Computed values

At the DFT (r2SCAN) level, Ba3Pt2O7 (space group Cc) shows an average volume per atom of 16.2 Å^3/atom.

According to r2SCAN+rVV10, europium(II) iodide (space group Pnma, no. 62) has an average volume per atom of 40.6 Å^3/atom. In the lab, EuI2 (Pnma) shows a volume of 41.82 Å³/atom (293 K, diffraction).

According to DFT (r2SCAN), YRh2B (space group P6222) has an average volume per atom of 15.4 Å^3/atom.

According to DFT (r2SCAN), Ni4Hf3Sc (space group Pm, no. 6) has an average volume per atom of 16.1 Å^3/atom.

According to DFT (r2SCAN), Mg4Li10O9 (space group P42/nmc, no. 137) has an average volume per atom of 9.5 Å^3/atom.

At the r2SCAN+U level, Tl2UI2Br4 (space group C2/m) shows an average volume per atom of 39.2 Å^3/atom.

According to DFT (r2SCAN), Sn4In2NiSr2 (space group I4/mmm, no. 139) has an average volume per atom of 26.1 Å^3/atom.

According to r2SCAN+U, PaNi2YO6 (space group P21/c, no. 14) has an average volume per atom of 12.7 Å^3/atom.

At the r2SCAN+rVV10 level, YSbTe (space group Pnma, no. 62) shows an average volume per atom of 28.1 Å^3/atom.

At the DFT (r2SCAN) level, MgZnSn (space group F-43m) shows an average volume per atom of 21.6 Å^3/atom.

At the DFT (r2SCAN) level, Ti4Zr3 (space group P63/m, no. 176) shows an average volume per atom of 19.9 Å^3/atom.

According to DFT (r2SCAN), Au2Ga2Al (space group P63/mmc) has an average volume per atom of 18.5 Å^3/atom.